| formula | space group | method | atomic volume [Å^3/atom] | measured |
|---|---|---|---|---|
| copper sulfate (CuSO4) | No. 63 | r²SCAN+rVV10 | 10.8 | CuSO4 (Pnma): volume = 11.36 Å³/atom (diffraction) |
| Fe2HfP2 | No. 62 | r2SCAN | 12.4 | - |
| SrPdH3 | Pm-3m | PBE | 11.4 | - |
| TaNiSr2O6 | No. 15 | r²SCAN+U | 12.1 | - |